Q: What does PBE give for the (111) surface of In [Im-3m] (6.6 Å film) (remark: doubtful)?
A: The density of states at the Fermi energy is 0.537 states/eV per atom.

Q: What does PBE0@PBE give for the (11-20) surface of Al2AsP [R3m, No. 160] (9.9 Å thick)?
A: The theoretical smallest direct gap is 2.579 eV.

Task: estimate the LDA result for the (010) surface of CoNi2Si2Ti [Pmc21, No. 26] (6.8 Å thick).
Answer: average nearest-neighbor distance 2.291 Å, slab thickness between the outermost nuclei 5.585 Å and minimum nearest-neighbour distance 2.160 Å

Q: What does PBEsol give for Pb at the Ga position in Al3GaO6 [R3, No. 146] (1/4 substitution) (remark: doubtful)?
A: The theoretical widest band gap in the vicinity of the Fermi level is 1.935 eV.
As measured, Al3GaO6 (alloy, R-3c) has a band gap of 7.88 eV (film, XPS energy-loss onset).

Q: What does PBEsol give for the (0001) surface of TaGeSi [P3212] (11.1 Å film)?
A: The surface energy is 2.3 J/m².

Q: What does LDA give for the (001) surface of TaW2 [Fmmm, No. 69] (6.7 Å thick)?
A: The density of electronic states g(E) within roughly 0.2 eV on either side of the Fermi level is 0.942 states/eV per atom.

Task: estimate the PBEsol result for the (110) surface of rock-salt MgS [Fm-3m] (9.2 Å film).
Answer: average nearest-neighbor distance 2.509 Å, slab thickness between the outermost nuclei 7.416 Å and minimum nearest-neighbour distance 2.447 Å

Task: estimate the PBEsol result for the (100) surface of ScInN2 [C2/m] (9.7 Å film).
Answer: average nearest-neighbor distance 2.179 Å, slab thickness between the outermost nuclei 8.060 Å and minimum nearest-neighbour distance 2.073 Å

Q: What does r2SCAN give for PdPtSr [Imma, No. 74]?
A: The crystallographic density D_x is 10.70 g/cm3, the average nearest-neighbor distance is 2.923 Å, the lattice constant a is 5.514 Å, the lattice parameter b is 5.567 Å, the unit cell dimension c is 7.866 Å and the mean nearest-neighbour (NN) distance of platinum for a coordination number of 6 is 2.770 Å.

Q: What does PBEsol give for the (11-20) surface of LaLuO6Y2 [P3m1, No. 156] (3.7 Å thick)?
A: The theoretical smallest direct gap is 2.954 eV.

Task: estimate the PBE+D3(BJ) result for a neutral Ga vacancy (site 2 of 2) in InGa2Al3N6 [Cm] (36-atom cell).
Answer: total spin moment per cell 3 μ_B and largest atomic spin magnetic moment 0.476 μ_B

Q: What does LDA give for Zr at the vanadium position in K2MnO7V2 [P-421m, No. 113] (1/4 substitution)?
A: The total spin moment per cell is 9 μ_B and the largest atomic spin magnetic moment is 4.394 μ_B.

Q: What does PBEsol give for AlGaNP [P3m1, No. 156] (remark: doubtful)?
A: The Hill-averaged shear modulus G_H is 54.66 GPa, the Hill-averaged Young's modulus is 140.6 GPa, the C11 is 169.9 GPa, the C12 is 75.39 GPa, the C13 is 60.50 GPa and the C33 is 267.8 GPa.

Task: estimate the AM05 result for MgO2Pb [P4/nmm, No. 129].
Answer: theoretical band-gap energy 1.8 eV

Task: estimate the LDA result for the (001) surface of oP10-B4Fe (9.0 Å thick) (remark: doubtful).
Answer: density of electronic states g(E) within roughly 0.2 eV on either side of the Fermi level 0.405 states/eV per atom

Task: estimate the HSEsol result for a sheet of Sb4SSe2Te3 [Cm] (1 layer) (remark: doubtful).
Answer: VBM depth below vacuum 5.2 eV